crystal & space group & experimental value & functional & remark & result \\
\hline
B-type samaria & - & a = 14.16, b = 3.621, c = 8.84 Å (powder X-ray diffraction, on the paper's own axes) & BEEF-vdW & - & a 14.458 Å; b-axis length 3.638 Å; unit cell dimension c 8.951 Å; angle β between lattice vectors a and c 100.30 deg \\
NaCrSi$_2$O$_6$ & C2/c, monoclinic & a = 9.579, b = 8.722, c = 5.267 Å (single crystal, 297 K, single-crystal X-ray diffraction, on the paper's own axes) & revPBE+D3 & - & a 9.622 Å; b-axis length 8.710 Å; unit cell dimension c 5.270 Å; angle β between lattice vectors a and c 107.02 deg \\
Ba3GeS5 & Pnma & a = 12.053, b = 9.55, c = 8.598 Å (296 K, diffraction, on the paper's own axes) & optB86b-vdW & - & a 11.947 Å; b-axis length 9.558 Å; unit cell dimension c 8.578 Å \\
PtS (platinum(II) sulfide) & P4$_2$/mmc, tetragonal & a = 3.47, c = 6.11 Å (cooperite, 298 K, X-ray diffraction) & DFT (r2SCAN) & - & a 3.495 Å; unit cell dimension c 6.112 Å \\
α-gallium arsenate & - & a = 4.997, c = 11.386 Å (experimental value quoted from Cambon et al.) & DFT-PBEsol & - & a 5.006 Å; unit cell dimension c 11.473 Å \\
tarapacaite (potassium chromate) & - & a = 5.92 Å (oP28, on the paper's own axes) & HSE06+D3 & - & a 7.560 Å; b-axis length 5.795 Å; unit cell dimension c 10.251 Å \\
orthorhombic divanadium carbide & - & a = 4.57, b = 5.742, c = 5.026 Å (diffraction, on the paper's own axes) & OFR2 & - & a 4.504 Å; b-axis length 5.731 Å; unit cell dimension c 4.994 Å \\
tephroite (manganese orthosilicate) & - & a = 10.601 Å (polycrystal, X-ray diffraction, on the paper's own axes) & PBE+D3 & D3 may have made this false & a 10.482 Å; b-axis length 6.247 Å; unit cell dimension c 4.900 Å \\
delta′-LiAl$_3$ & - & a = 4.01 Å (δ' (L1_2), precipitate in Al-Li alloys) & r²SCANh & - & a 4.000 Å \\
α-molybdenum disilicide & I4/mmm, tetragonal & a = 3.206, c = 7.877 Å (tetragonal) & SCAN & - & a 3.191 Å; unit cell dimension c 7.833 Å \\
LBO (lithium triborate) & - & a = 8.511, b = 7.411, c = 5.173 Å (298 K, diffraction, on the paper's own axes) & MS2 & - & a 8.369 Å; b-axis length 7.325 Å; unit cell dimension c 5.188 Å \\
AuCl$_3$ (gold(III) chloride) & P2$_1$/c, monoclinic & a = 6.57, b = 11.04, c = 6.44 Å (X-ray cell quoted from Acta Cryst. 11, on the paper's own axes) & DFT-PBEsol & - & a 6.508 Å; b-axis length 11.126 Å; unit cell dimension c 6.778 Å; angle β between lattice vectors a and c 116.01 deg \\
benitoite (BaTiSi$_3$O$_9$) & - & a = 6.641, c = 9.76 Å (benitoite) & RPBE & - & a 6.783 Å; unit cell dimension c 9.952 Å \\
Cr$_3$B$_4$ & Immm, orthorhombic & a = 2.952, b = 2.986, c = 13.02 Å (diffraction, on the paper's own axes) & PBE+D3 & - & a 2.916 Å; b-axis length 2.888 Å; unit cell dimension c 12.914 Å \\
β-beryllium iodide & - & a = 12.19, c = 21.325 Å (diffraction) & AM05 & it relaxed far from the starting structure & a 13.378 Å; unit cell dimension c 21.126 Å \\
XA-type Fe$_2$CoSi & - & a = 5.64 Å (polycrystal, 295 K, powder X-ray diffraction) & r²SCANh & - & a 5.579 Å \\
Zn2P2S6 & C2/m & a = 5.98, b = 10.347, c = 6.806 Å (295 K, powder XRD, on the paper's own axes) & BEEF-vdW & - & a 6.053 Å; b-axis length 10.469 Å; unit cell dimension c 7.175 Å; angle β between lattice vectors a and c 106.46 deg \\
Ni2NbSn & Fm-3m & a = 6.179 Å (experimental value quoted from Wernick 1983) & DFT (r2SCAN) & - & a 6.150 Å \\
BaSnS$_2$ & P2$_1$/c, monoclinic & a = 6.092, b = 12.162, c = 6.246 Å (monoclinic, P21/c setting, powder XRD, on the paper's own axes) & hybrid DFT (HSE06) & - & a 6.129 Å; b-axis length 12.356 Å; unit cell dimension c 6.293 Å; angle β between lattice vectors a and c 95.64 deg \\
Heusler Rh$_2$MnGe & Fm$\bar{3}$m, cubic & a = 5.993 Å (L21, 298 K) & HSEsol & - & a 5.988 Å \\
half-Heusler titanium nickel tin & - & a = 5.931 Å (half-Heusler, synchrotron powder XRD) & DFT (LDA) & - & a 5.811 Å \\
Cs2ZnGe3Se8 & P212121 & a = 7.576, b = 12.619, c = 17.654 Å (293 K, diffraction, on the paper's own axes) & SCAN & - & a 7.615 Å; b-axis length 12.878 Å; unit cell dimension c 17.823 Å \\
corundum-type vanadium(III) oxide & R$\bar{3}$c, rhombohedral & a = 4.954, c = 14.008 Å (karelianite) & revPBE & - & a 4.939 Å; unit cell dimension c 14.341 Å \\
1T-VSe2 & P-3m1 & a = 3.353, c = 6.101 Å (CdI2 type) & rev-vdW-DF2 & - & a 3.335 Å; unit cell dimension c 6.147 Å \\